crystal	space group	case	method	remark	result	measured
La4PtSeS2	P2/m, no. 10	-	r2SCAN+SOC	-	DOS within ~0.4 eV of E_F 0.647 states/eV per atom	-
Pb3Sb2O8	C2/m, no. 12	(001) in-plane biaxial strain of +3%	DD-PBE0	-	calculated lowest direct bandgap 3.469 eV	-
RbAgC2N2	R-3m, no. 166	-	PBEsol	-	electron effective mass m* 0.94 m_e	-
ordered Hf0.25Zr0.75Se2	P-4m2, no. 115	-	r²SCAN	-	volume 24 Å^3/atom	-
SnIn4Se7	P-3m1, no. 164	-	rev-vdW-DF2	-	lowest q = 0 optical phonon frequency ν_opt (minus sign if imaginary) -52.68 cm⁻¹	-
ordered In0.2Al0.8P0.8Sb0.2	R3m, no. 160	+3% (0001) biaxial strain, out-of-plane dimension fixed	PBEsol	doubtful	electron effective mass m* 0.37 m_e	-
Sn2CdS3	I4/mmm, no. 139	I4/mmm-ordered	r2SCAN+D3(BJ)	-	volume 23 Å^3/atom	-
ordered Mg0.5Zn0.5Na2SiSe4	Amm2, no. 38	at a pressure of 2 GPa	PBEsol	-	electron effective mass m* 0.21 m_e	-
HfGeSi2O8	P3, no. 143	-	PBEsol	-	volume 19 Å^3/atom	-
Ba2In2O5	Ima2	-	LDA	-	electron effective mass m* 0.24 m_e	-
CuTa2Sb3	P-4m2, no. 115	-	PBEsol	-	c33 266.2 GPa; c44 87.14 GPa; Hill-averaged Poisson ratio 0.256; polycrystalline longitudinal sound velocity 4.702 km/s; polycrystalline transverse sound velocity 2.692 km/s; θ_D from the mean sound velocity 332.2 K	-
Pb3SnSe2Te2	P4/mmm, no. 123	uniaxial strain ∥ [110]: +1.5%	MS1	-	E_strained − E_unstrained 2.429 meV/atom; uniaxial normal stress (compression negative) 1.678 GPa	-
C26H34N4	P-1, no. 2	at a pressure of 2 GPa	HSE06+D3	-	volume 7 Å^3/atom	C26H34N4 (P-1) at ambient pressure: volume = 8.30 Å³/atom (173 K, diffraction)
Cs3BiAs6Se12	P-3, no. 147	-	PBEsol	-	formation energy -0.4 eV per atom	-
NbMo4Co	F-43m, no. 216	-	PBEsol	not the ground state	bulk modulus 209 GPa	-
scheelite-type CaMoO4	-	(100) in-plane biaxial strain of -0.8%	PBEsol	doubtful	hole conductivity effective mass (directional harmonic mean) 2.058 m_e	-